| Crystal | Space group | System | Functional | Remark | Result | expt. |
|---|---|---|---|---|---|---|
| silver tin thallium sulfide (AgSnTlS3) | Cmcm | - | HSEsol | - | energy at which optical absorption first reaches 10 per micrometre 2.097 eV; reflectivity R(λ = 589 nm) 34.77 %; index of refraction n for 589 nm light 3.810; absorption index k at 589 nm 0.477; index of refraction n for 193 nm light 1.524; absorption index k at 193 nm 1.895 | - |
| TaTiRu2 intermetallic | Pmma | +0.5% biaxial strain in the (010) plane | r2SCAN | - | calculated bandgap energy 0.0 eV | - |
| barium uranium zinc oxide (Ba2UZnO6) | Fm-3m | - | HSE06 | - | volume per atom 15 Å³/atom | - |
| elpasolite CABB | - | +2% biaxial strain in the (111) plane | TPSS | - | calculated bandgap energy 1.4 eV | unstrained Cs2AgBiBr6 (double perovskite, Fm-3m): band gap = 1.95 eV (diffuse reflectance) |
| B2S2O9 | C2 | - | rev-vdW-DF2 | - | calculated minimum direct band gap 6.887 eV | - |
| C8H32B6CrO2 | P21/c | - | r2SCAN+rVV10 | not the ground state; without LO-TO splitting | highest Γ-point phonon frequency 3135 cm^-1 | - |
| Sb2S2Se | R-3m | - | HSE06+D3(BJ) | - | calculated minimum direct band gap 0.698 eV; reciprocal of the direction-averaged inverse hole effective mass 0.386 m_e | Sb2S2Se (alloy, Pnma): band gap = 1.42 eV (film, optical transmission) |
| MgHfPd2 intermetallic | Fm-3m | - | SevenNet-0 (machine-learned potential) | - | ΔH_f -0.7 eV per atom | - |
| barium palladium sulfide (Ba2PdS) | Imma | - | PBEsol | - | energy difference ΔE with respect to the R-3m ordered configuration -9.313 meV atom⁻¹ | - |
| Au2GaSn2 | Cmc21 | - | MACE-MPA-0 (machine-learned potential) | - | lowest ω_opt(Γ) (< 0 if imaginary) 26.21 cm^-1 | - |
| RePt2SSe5 | P3m1 | - | LDA | - | volume per atom 19 Å³/atom | - |
| UPtIn intermetallic | P-62m | - | MS0 | - | magnetization M 0.8 Bohr magnetons per atom | saturation moment per atom = 0.0833 μB (Fe2P type, polycrystal, 4.2 K, spontaneous moment) |
| Cd2Zn4S3Se3 | P3m1 | - | PBEsol | - | volume per atom 23 Å³/atom | - |
| CePt intermetallic | Cmcm | +1.2% uniaxial strain along [100] | r2SCAN | - | magnetization M 0.5 Bohr magnetons per atom | - |
| Zr4HfSiN2 | P-6m2 | +1.2% biaxial strain in the (0001) plane | PBEsol | - | calculated bandgap energy 0.0 eV | - |
| YCrFeCoC | Pmmm | -4.5% biaxial strain in the (001) plane, other dimensions held | r2SCAN | - | density of states N(E) averaged over approximately E_F ± 0.2 eV 0.773 states/eV per atom; spin polarization near E_F -38.58 %; maximum local spin moment 2.135 μ_B | - |
| Zn3Se2Te | I-4m2 | - | PBEsol | - | absorption index k at 193 nm 2.229 | - |
| Mg2CdS2Te | Cmc2_1 | +4.5% biaxial strain in the (001) plane, other dimensions held | r2SCANh | - | calculated minimum direct band gap 2.912 eV | - |
| VIr | Pm-3m | - | r2SCAN+SOC | - | density of states N(E) averaged over approximately E_F ± 0.2 eV 1.021 states/eV per atom; maximum local spin moment 1.481 μ_B; maximum absolute m_orb over all atomic sites 0.053 μ_B | - |
| strontium copper sulfide (SrCuS2) | Cmcm | - | HSE06 | - | density of states N(E) averaged over approximately E_F ± 0.2 eV 0.103 states/eV per atom | - |
| Sc4AgNi2Mg | R-3m | - | PBEsol | - | density of states N(E) averaged over approximately E_F ± 0.2 eV 0.812 states/eV per atom; Hill-averaged shear modulus G_H 26.28 GPa; E_VRH 71.78 GPa; second-order elastic constant C11 129.6 GPa; second-order elastic constant C12 71.72 GPa; second-order elastic constant C13 70.28 GPa | - |
| Ti3Sn intermetallic | Cmcm | -3% biaxial strain in the (001) plane | HSE06 | - | density of states N(E) averaged over approximately E_F ± 0.2 eV 0.607 states/eV per atom; elastic strain energy 28.95 meV atom⁻¹; average in-plane stress (σ_xx + σ_yy)/2 (tensile > 0) -9.329 GPa | - |
| Ti3Si4C7 | R3m | - | HSE06 | doubtful: it includes the strain energy of another functional's geometry | ΔH_f -0.2 eV per atom | - |
| H4NiO2Br2 | C2/m | - | LDA+U | - | maximum local spin moment 1.679 μ_B | - |